compound & space group & case & lab value & method & remark & result \\
\hline
KBiTe2 & R-3m & (10-10) surface, 6.5 Å film & - & DFT-LDA & doubtful: it includes the strain energy of another functional's geometry & surface energy 0.6 J/m² \\
orthorhombic Ir$_2$Si(0 1 0) surface & #62 & 8.0-Å-thick slab & - & TM & - & work function 5.1 eV \\
monoclinic Co$_2$Hf$_2$In$_5$Zr$_2$ & #10 & neutral Co-on-Zr antisite defect (CoZr), 33-site supercell, all Δμ = 0 relative to the elemental phases & - & SevenNet-0 (machine-learned potential) & - & defect formation energy 1.9 eV \\
tetragonal Ni$_5$Rh$_4$(1 0 0) surface & #139 & 7.7-Å-thick slab & - & r2SCAN meta-GGA & - & work function 4.3 eV \\
LaY2Lu3O9 & Cm & neutral La interstitial, 30-atom cell, from the pure elements & - & PET-OMat-S+D3(BJ) (machine-learned potential) & - & defect formation energy 6.5 eV \\
orthorhombic BaCa$_3$Ge$_2$(0 1 0) surface & #26 & 9.0-Å-thick slab & - & HSE06 hybrid DFT & - & surface energy 0.6 J/m² \\
rhombohedral Te$_2$V & #160 & ultrathin sheet, layer count 3 & Te2V (P-3m1): work function = 4.7 eV (film, 1 layer, (001) face, 300 K, synchrotron photoemission) & vdW-DF2 & - & work function 5.2 eV \\
orthorhombic Ga$_5$NP$_4$(1 0 0) surface & #44 & 7.4-Å-thick slab & - & DFT-LDA & doubtful: it includes the strain energy of another functional's geometry & surface energy 1.0 J/m² \\